DFT results

the tin chloride SnCl₂ [Fm3̄m, No. 225] was studied in r²SCAN, where its bulk modulus equals 42 GPa. Experimentally, SnCl2 (Pnma) has a bulk modulus of 31 GPa (powder, high-pressure XRD equation of state).
Within r2SCAN+U, Fe3O2F5 [P21/c] is found to have a bulk modulus of 99 GPa.
Within r²SCAN, Ca₂Mg₃CdNiS₇ [Pc, No. 7] is found to have a bulk modulus of 54 GPa.
Ni2GeSi [P21/m] was studied in r²SCAN, where its bulk modulus equals 163 GPa.